Compound  Symmetry  System  experiment  Functional  Remark  Result
GeSb3Se6  P1  In_Sb (site 2 of 3), 1 in every 9 substituted  -  rVV10  doubtful: the cells may differ in a second way, such as a distortion that only some of them made, so their differences needn't come from the stated change  length of lattice vector a 7.055 Å; lattice constant b 7.295 Å; unit-cell parameter c 7.875 Å; doped-site bond distance d_avg, averaged over the 3 nearest neighbours 2.736 Å; per-atom volume change ΔV/V_0 -4.236 %
CsCl-type PdIn  -  As_In, 1 in every 16 substituted  -  r²SCAN  -  length of lattice vector a 3.266 Å; doped-site bond distance d_avg, averaged over the 8 nearest neighbours 2.843 Å; per-atom volume change ΔV/V_0 -0.040 %
SnGe5C2  Cm  -  -  r²SCAN  -  length of lattice vector a 12.04 Å; lattice constant b 3.708 Å; unit-cell parameter c 6.505 Å
Ga7AlP2As6  R3m  Fe substituting for Ga (site 6 of 7), 1 in 21  -  r²SCAN  -  length of lattice vector a 3.968 Å; unit-cell parameter c 77.81 Å; doped-site bond distance d_avg, averaged over the 4 nearest neighbours 2.420 Å; per-atom volume change ΔV/V_0 -0.047 %
Sc2PtPd  P4/mmm  Y_Sc, 1 in every 16 substituted  -  r²SCAN  -  length of lattice vector a 4.649 Å; unit-cell parameter c 3.329 Å; doped-site bond distance d_avg, averaged over the 8 nearest neighbours 2.946 Å; per-atom volume change ΔV/V_0 1.266 %
Lu5Si3O  Fmmm  -  -  r²SCAN  -  length of lattice vector a 10.61 Å; lattice constant b 10.61 Å; unit-cell parameter c 13.01 Å
MnNi5Sb  P4/mmm  -  -  PBEsol  -  length of lattice vector a 3.521 Å; unit-cell parameter c 7.155 Å
SnSiGe2  P3m1  Sb substituting for Si (next to 1 Ge and 3 Si), 1 in 8  -  PBEsol  -  length of lattice vector a 4.124 Å; unit-cell parameter c 13.68 Å; doped-site bond distance d_avg, averaged over the 4 nearest neighbours 2.666 Å; per-atom volume change ΔV/V_0 2.285 %
beta-RbCO2  -  -  a = 11.288, b = 6.295, c = 3.622 Å (diffraction, on the paper's own axes)  r²SCAN  -  length of lattice vector a 6.305 Å; lattice constant b 11.31 Å; unit-cell parameter c 3.602 Å; D_calc 3.350 g/cm3; average distance from each atom to its closest neighbor 1.679 Å; min. internuclear distance 1.255 Å
Hf3TiS5Se3  Cm  -  -  r²SCAN+D3(BJ)  -  length of lattice vector a 12.55 Å; lattice constant b 7.247 Å; unit-cell parameter c 5.975 Å
BiSeI  P21/m  Te_I, 1 in every 8 substituted  -  r²SCAN+D3(BJ)  -  length of lattice vector a 6.714 Å; lattice constant b 4.219 Å; unit-cell parameter c 7.474 Å; doped-site bond distance d_avg, averaged over the 3 nearest neighbours 3.111 Å; per-atom volume change ΔV/V_0 -2.328 %
Cr2Ir3B5  Imm2  -  -  r²SCAN  -  length of lattice vector a 2.824 Å; lattice constant b 15.27 Å; unit-cell parameter c 4.566 Å
CaCo5  P6/mmm  Hf_Ca, 1 in every 6 substituted  -  r²SCAN  -  length of lattice vector a 4.977 Å; unit-cell parameter c 3.871 Å; doped-site bond distance d_avg, averaged over the 18 nearest neighbours 2.995 Å; per-atom volume change ΔV/V_0 -1.605 %
Lu2Sn2O7  Fd-3m  La substituting for Lu, 1 in 8  -  r²SCAN  -  length of lattice vector a 10.36 Å; doped-site bond distance d_avg, averaged over the 8 nearest neighbours 2.511 Å; per-atom volume change ΔV/V_0 1.612 %
MgCu5  F-43m  Pb substituting for Mg, 1 in 4  -  r²SCAN  -  length of lattice vector a 6.834 Å; doped-site bond distance d_avg, averaged over the 16 nearest neighbours 2.929 Å; per-atom volume change ΔV/V_0 2.331 %
B2 W0.5Mo0.5  -  Ta_W, 1 in every 16 substituted  -  r²SCAN  -  length of lattice vector a 3.163 Å; doped-site bond distance d_avg, averaged over the 8 nearest neighbours 2.758 Å; per-atom volume change ΔV/V_0 0.366 %
BaSr2Ti3O9  P4/mmm  -  -  r²SCAN  -  length of lattice vector a 3.942 Å; unit-cell parameter c 11.82 Å
Ba3CaNi  R-3m  Fe_Ni, 1 in every 7 substituted  -  PBEsol  -  length of lattice vector a 8.561 Å; unit-cell parameter c 10.46 Å; doped-site bond distance d_avg, averaged over the 6 nearest neighbours 3.055 Å; per-atom volume change ΔV/V_0 0.244 %
Ag5Cu2  I4/mmm  -  -  r²SCAN  -  length of lattice vector a 2.879 Å; unit-cell parameter c 26.37 Å
D88 Zr5Si3  -  Nb_Zr (8-fold site), 1 in every 20 substituted  -  r²SCAN  -  length of lattice vector a 7.975 Å; unit-cell parameter c 5.552 Å; doped-site bond distance d_avg, averaged over the 8 nearest neighbours 2.777 Å; per-atom volume change ΔV/V_0 -0.871 %
ScIn2CrO6  R3  Mn_Cr, 1 in every 4 substituted  -  r²SCAN  -  length of lattice vector a 5.337 Å; unit-cell parameter c 14.19 Å; doped-site bond distance d_avg, averaged over the 6 nearest neighbours 2.037 Å; per-atom volume change ΔV/V_0 0.309 %
Pt2Pd2Ni5  C2/m  -  -  r²SCAN  -  length of lattice vector a 11.02 Å; lattice constant b 3.756 Å; unit-cell parameter c 5.847 Å; D_calc 12.98 g/cm3; average distance from each atom to its closest neighbor 2.518 Å; conventional unit-cell parameter β 108.5 degrees
Al2Ti2GeO9  C2/m  N_O (site 1 of 7), 1 in every 18 substituted  -  HSE06  -  length of lattice vector a 14.96 Å; lattice constant b 5.666 Å; unit-cell parameter c 7.233 Å; doped-site bond distance d_avg, averaged over the 3 nearest neighbours 1.935 Å; per-atom volume change ΔV/V_0 0.316 %
Sn6Ge12Si29P  P1  -  -  r²SCAN  -  length of lattice vector a 10.52 Å; lattice constant b 10.52 Å; unit-cell parameter c 11.26 Å